Computed values

Q: What does r²SCAN give for MnIrO4 [P2/m] (+2% biaxial strain in the (100) plane, other dimensions held) (remark: doubtful)?
A: The net moment is 0.33 μB/atom.

Q: What does HSE06 give for CoNiAg6 [Cmmm]?
A: The net moment is 0.40 μB/atom.

Q: What does HSE06 give for inverse Heusler CoFe₂Si [F4̄3m] (+2% biaxial strain in the (001) plane) (remark: doubtful: the run may have ended in a false, metastable or unconverged electronic or spin state)?
A: The net moment is 1.59 μB/atom.
As measured, unstrained CoFe2Si (F-43m) has a saturation moment per atom of 1.3 μB (polycrystal, 1.8 K, SQUID magnetometry).

Q: What does PBEsol give for intermetallic WFe₂Ni [P4/mmm] (+1.6% biaxial strain in the (001) plane)?
A: The net moment is 0.40 μB/atom.

Task: estimate the r2SCAN+SOC result for CoMn [P4/mmm].
Answer: net moment 0.54 μB/atom

Q: What does GAM give for the iron rhodium sulfide FeRh₂S₄ [P1̄] (+2% uniaxial strain along [001])?
A: The net moment is 0.00 μB/atom.

Task: estimate the r2SCAN+rVV10 result for Ge2MnTe4 [R-3m].
Answer: net moment 0.50 μB/atom

Task: estimate the PBEsol result for intermetallic ScNbMnFe [P4₂/mmc].
Answer: net moment 0.10 μB/atom

Task: estimate the PBE result for V3CoAl2B [Fd-3m].
Answer: net moment 0.00 μB/atom

Q: What does PBEsol give for intermetallic Cu₄CoAl₅ [P4/mmm]?
A: The net moment is 0.04 μB/atom.

Task: estimate the LDA result for ordered Ta₀.₅Nb₀.₅Co₂ [P6₃mc] (spins ferromagnetic).
Answer: net moment 0.00 μB/atom

Task: estimate the HSE06 result for MnFe2Cd [P4/mmm].
Answer: net moment 2.52 μB/atom

Task: estimate the r²SCAN result for MnFe5GeGa [Amm2].
Answer: net moment 1.79 μB/atom

Q: What does r²SCAN give for intermetallic NbCu₇ [Fm3̄m]?
A: The net moment is 0.23 μB/atom.

Q: What does LDA give for the rhenium chloride ReCl₆ [P3̄1m] (+1% biaxial strain in the (0001) plane)?
A: The net moment is 0.00 μB/atom.

Q: What does SOGGA11 give for intermetallic Fe₅Co₂Ni [P4₂/mmc]?
A: The net moment is 2.10 μB/atom.

Q: What does PBEsol give for HFeOSe [Pm] (-2% biaxial strain in the (010) plane)?
A: The net moment is 0.02 μB/atom.

Task: estimate the r²SCAN result for intermetallic PuRhAl [P6̄2m] (remark: not the ground state).
Answer: net moment 1.69 μB/atom

Task: estimate the r2SCAN+SOC result for the vanadium selenide VSe [P6₃/mmc] (-2% biaxial strain in the (0001) plane) (remark: not the ground state).
Answer: net moment 1.50 μB/atom

Q: What does r²SCAN give for intermetallic CoCu [Pm3̄m]?
A: The net moment is 0.87 μB/atom.

Q: What does LDA give for Al₂PtZn₂IrMn₂ [P4̄m2]?
A: The net moment is 0.87 μB/atom.

Task: estimate the WC result for intermetallic Ti₂Cu₃ [I4/mmm] (+1% biaxial strain in the (001) plane).
Answer: net moment 0.13 μB/atom

Task: estimate the PBEsol result for intermetallic Co₂Ag₂Cu₃ [I4mm].
Answer: net moment 0.47 μB/atom

Task: estimate the PBEsol+SOC result for the cobalt lanthanum carbide CoLa₂C₂ [I4/mmm].
Answer: net moment 0.10 μB/atom